Calculated properties

## strontium hafnate in Imma, no. 74
MACE-MPA-0 (machine-learned potential) results
volume: 13.9 Å³ per atom

## L12 TiNi<sub>3</sub>
SevenNet-l3i5 (machine-learned potential) results
longitudinal speed of sound in a polycrystal: 6.372 km/s
transverse speed of sound in a polycrystal: 3.046 km/s
elastic Debye temperature: 449.0 K

## Ti<sub>2</sub>Ta<sub>2</sub>Si<sub>3</sub>Ge in Pmm2, no. 25, biaxially strained by +3.6% in the (001) plane
r²SCAN results
density of states within about 0.2 eV of the Fermi level: 0.477 states/eV per atom

## InGaN<sub>2</sub> in Pmn2<sub>1</sub>, no. 31
LDA results
volume: 12.9 Å³ per atom

## Cs<sub>2</sub>ClBr in R-3m, no. 166
PBEsol+D3(BJ) results
formation energy: -2.10 eV per atom

## GaAl2N3 in Cm
HSE06@PBE results
theoretical band gap: 4.71 eV
experiment: GaAl2N3 (alloy, P63mc): band gap = 4.87 eV (film, optical transmittance and reflectance)

## Cd<sub>2</sub>Zn<sub>3</sub>S<sub>3</sub>Se<sub>2</sub> in R3m, no. 160, biaxially strained by -0.8% in the (0001) plane
LDA results
volume: 21.8 Å³ per atom

## W<sub>3</sub>TaS<sub>4</sub>Se<sub>4</sub> in P3m1, no. 156, biaxially strained by +1.6% in the (0001) plane
PBE results
density of states within about 0.4 eV of the Fermi level: 0.192 states/eV per atom

## YMnC in P4/nmm, no. 129
PET-OMat-S (machine-learned potential) results
elastic constant C44: 42.78 GPa
Poisson's ratio (Hill average): 0.274
longitudinal speed of sound in a polycrystal: 5.521 km/s
transverse speed of sound in a polycrystal: 3.079 km/s
elastic Debye temperature: 413.8 K

## CdCl2-type nickel chloride in R-3m, no. 166, biaxially strained by -1% in the (0001) plane
r2SCAN+rVV10 results
lattice constant a: 3.410 Å
lattice constant c: 17.21 Å
density: 3.725 g/cm³
mean distance to the nearest neighbour: 2.378 Å
shortest distance from Ni to its first shell of neighbours: 2.378 Å
longest distance from Ni to its first shell of neighbours: 2.378 Å
experiment: unstrained NiCl2 (R-3m): a = 3.47 Å; unstrained NiCl2 (hexagonal, R-3m): density = 3.55 g/cm³ (298 K)

## VSnO<sub>4</sub> in Cmmm, no. 65, shear strain of +3.6% between the [100] and [001] directions
PBEsol results
magnetic moment: 0.17 μB per atom

## In8SeSTe6 in #35, pressure: 2 GPa
r²SCAN results
volume: 29.7 Å³ per atom

## ZnGaPS in R3m
WC results
theoretical band gap: 1.84 eV

## FePtSb in P-62m, no. 189
LAK results
magnetic moment: 1.00 μB per atom

## HfNb2O6 in C222
MACE-MPA-0 (machine-learned potential) results
lowest optical phonon at the zone centre (negative if imaginary): 51.14 cm⁻¹

## InAlO<sub>3</sub> in Cm, no. 8, biaxially strained by +2% in the (010) plane
MACE-MPA-0 (machine-learned potential) results
energy relative to the unstrained cell: 7.682 meV/atom
mean in-plane stress, positive in tension: 5.106 GPa

## W<sub>4</sub>S<sub>5</sub>Se<sub>3</sub> in P3m1, no. 156
HSE06@PBE results
theoretical band gap: 1.10 eV

## TaW4GeSi9 in I4mm
PBE results
density of states within about 0.4 eV of the Fermi level: 0.198 states/eV per atom

## PbHF in F-43m, no. 216
PBEsol results
remark: without LO-TO splitting
highest zone-center phonon: 637 cm⁻¹

## BaSb<sub>2</sub> in P2<sub>1</sub>/m, no. 11, biaxially strained by +1.5% in the (001) plane
PET-OMat-S (machine-learned potential) results
energy relative to the unstrained cell: 2.053 meV/atom
mean in-plane stress, positive in tension: 0.592 GPa

## cubic silver oxide, biaxially strained by -0.5% in the (001) plane
SCAN results
energy relative to the unstrained cell: 0.178 meV/atom
mean in-plane stress, positive in tension: -0.273 GPa

## YTaS<sub>4</sub> in C2/c, no. 15
PBE results
theoretical band gap: 0.51 eV

## Ca<sub>2</sub>TiSnO<sub>6</sub> in Amm2, no. 38
MACE-MPA-0 (machine-learned potential) results
formation energy: -2.75 eV per atom

## ideal beta-cristobalite silica, +2.4% [001] uniaxial strain
Vashishta (force field) results
energy relative to the unstrained cell: 1.437 meV/atom
uniaxial stress, positive in tension: 1.118 GPa